Computed values

## RuLaBa₂O₆ (No. 148), uniaxial [0001] strain of +2%
DFT (PBEsol) results
largest on-site spin moment: 1.500 μ_B
energy difference ΔE with respect to the unstrained lattice: 1.710 meV atom⁻¹
uniaxial stress (tension positive): 1.736 GPa
expt.: unstrained RuLaBa2O6 (P-1): ordered moment 1.96 μB (powder, for Ru, neutron diffraction)